Computed values

Task: estimate the DD-r2SCANH with spin-orbit coupling result for ordered BSe0.25S0.75 (P-3m1, #164).
Answer: computed band gap 3.6 eV

Task: estimate the r2SCAN+U result for CeNaRb2I6 (Fm-3m, #225).
Answer: energy of formation -1.7 eV per atom

Q: What does r²SCAN give for MnNdGe (P4/nmm, #129) (remark: 4f levels left out)?
A: The computed band gap is 0.0 eV.

Q: What does r²SCAN give for Cs3Mn4Fe2Sb6 (C2/m)?
A: The density is 5.22 g/cm³, the energy above competing phases is 26 meV/atom, the cohesive energy is 2.98 eV/atom and the states at Fermi level is 0.60 per eV per atom.

Q: What does r2SCAN+rVV10 give for AuBiBr6 (P4_2/m, #84)?
A: The net moment is 0.0 μB per atom.

Q: What does a test of r2SCAN+U+rVV10's magnetic order (no splitting calculated) give for CdI2-type vanadium diiodide (P-3m1, #164)?
A: The mean altermagnetic splitting in HSE06 is 0.000 eV.

Q: What does r2SCAN+rVV10 give for PtSbI (F-43m, #216)?
A: The density is 7.94 g/cm³, the energy above competing phases is 35 meV/atom and the cohesive energy is 3.80 eV/atom.

Task: estimate the PBE result for Ta3Ti2SiC4 (P6_3/mmc, #194).
Answer: net moment 0.0 μB per atom

Task: estimate the r²SCAN result for BeCu2Os3Sc3 (Imm2, #44).
Answer: volume 15 Å³ per atom

Task: estimate the r2SCAN+U result for CrYGeO5 (C2/c, #15).
Answer: energy of formation -2.7 eV per atom

Q: What does r²SCAN give for Ni2LuSi2 (I4/mmm, #139)?
A: The net moment is 0.0 μB per atom.

Q: What does r²SCAN give for CaNi5 (P6/mmm)?
A: The energy of formation is -0.1 eV per atom.

Q: What does HSE06 give for Cu2CaS2 (I4_1/amd, #141)?
A: The volume is 20 Å³ per atom.

Task: estimate the r2SCAN+rVV10 result for Tc2OBr4Cl2 (C2/m, #12).
Answer: energy of formation -0.8 eV per atom

Q: What does r2SCANh give for magnesium nitride (Mg3N2) (P-3m1, #164)?
A: The computed least direct gap is 3.01 eV, the density is 2.96 g/cm³ and the energy above competing phases is 133 meV/atom.
Experiment gives Mg3N2 (Ia-3) a band gap of 2.8 eV. Experiment gives Mg3N2 (Mn2O3 type, Ia-3) a density of 2.712 g/cm³.

Q: What does r2SCAN+rVV10 give for Ni3SrO6 (P-31m, #162)?
A: The largest atomic moment is 1.55 μB, the magnetisation is 0.00 T and the lead of parallel spins over the best other order is -6 meV per magnetic atom.

Task: estimate the HSEsol result for ZnLiCsTe2 (I-4m2, #119).
Answer: computed least direct gap 2.43 eV, density 5.04 g/cm³ and energy above competing phases -34 meV/atom

Task: estimate the r2SCAN+rVV10 result for Cs2CaCl4 (Cmcm).
Answer: net moment 0.0 μB per atom

Q: What does PBE give for lead fluoride (PbF2) (P6_3/mmc, #194)?
A: The density is 8.59 g/cm³, the energy above competing phases is 148 meV/atom and the cohesive energy is 3.98 eV/atom.
Experimentally, PbF2 (phase not stated) has a density of 8.2 g/cm³ (given as relative density) and a cohesive energy of 244.2 kcal/mol (experimental atomization energy per formula unit).

Q: What does HSE06 give for BiAgOI2 (P4/nmm, #129)?
A: The computed band gap is 1.3 eV.

Task: estimate the r²SCAN result for Li3Pb (Fm-3m).
Answer: shear modulus 17.3 GPa and Young's modulus 43 GPa

Task: estimate the r²SCAN result for Sc2Li2CS2 (R-3m, #166).
Answer: density 2.89 g/cm³, energy above competing phases 88 meV/atom and cohesive energy 4.98 eV/atom

Q: What does PBE give for PtCaTe (F-43m, #216)?
A: The density is 8.07 g/cm³, the cohesive energy is 4.26 eV/atom and the states at Fermi level is 0.04 per eV per atom.

Q: What does r2SCAN+rVV10 give for SnGaCs2Br6 (R3m, #160)?
A: The computed least direct gap is 1.21 eV.

Task: estimate the PET-OMat, harmonic (on a structure that the potential relaxed and DFT didn't) result for Cr3V3BP2 (P-62m, #189).
Answer: lowest optical phonon at Γ (negative if imaginary) by a learned potential 148 cm⁻¹, highest phonon at Γ without the LO shift by a learned potential 638 cm⁻¹, lowest phonon among the waves that double the cell (negative if imaginary) by a learned potential 119 cm⁻¹, most imaginary phonon (negative, or 0 if there is none) by a learned potential 0 cm⁻¹, top of the phonon spectrum by a learned potential 675 cm⁻¹ and mean phonon frequency by a learned potential 298 cm⁻¹

Task: estimate the GW (G0W0 from r2SCAN) result for VNa2KO4 (I-42m, #121) (start: r²SCAN).
Answer: computed band gap 6.9 eV

Q: What does r2SCAN+D3 give for MgZr3I6 (R-3)?
A: The volume is 32 Å³ per atom.

Task: estimate the PBE result for Al2Be3Sc3B (P-62m, #189).
Answer: volume 15 Å³ per atom

Q: What does r2SCAN+rVV10 give for NaNdS2 (R-3m)?
A: The density is 4.01 g/cm³ and the energy above competing phases is -72 meV/atom.

Task: estimate the r²SCAN result for ScLi5S4 (R3m, #160).
Answer: net moment 0.0 μB per atom

Task: estimate the r²SCAN result for NiCo3V (Cm, #8).
Answer: density 8.58 g/cm³, energy above competing phases 59 meV/atom, cohesive energy 4.74 eV/atom and states at Fermi level 0.81 per eV per atom

Task: estimate the the Bethe-Salpeter equation (on r2SCAN's bands) result for BePO2F3 (Ima2).
Answer: binding energy of the lowest singlet exciton by the Bethe-Salpeter equation 2.379 eV, height of the first bright exciton above the lowest singlet 0.000 meV, total oscillator strength of the first bright exciton 0.15 per nm³, best-polarised oscillator strength of the first bright exciton 0.5 per nm³ and height of the lowest singlet exciton above the lowest triplet 434.2 meV